First-principles data

Within LDA, InAlBSb3 (P3m1) is found to have a lowest optical phonon at the zone centre (negative if imaginary) of 35.47 cm⁻¹.
Within PBEsol, monoclinic NiCuBa2O4 (C2/m) (-3% biaxial strain in the (001) plane) is found to have a volume of 14.9 Å³ per atom.
rhombohedral YKSSe (R3m) was studied in MACE-MPA-0 (machine-learned potential), where its volume equals 28.0 Å³ per atom.
2H-WS2 was studied in optB88-vdW (remark: without LO-TO splitting), where its highest zone-center phonon equals 431 cm⁻¹. As measured, it has a highest zone-centre phonon of 438 cm⁻¹ (at 300 K, by infrared reflectance, on a pressed pellet).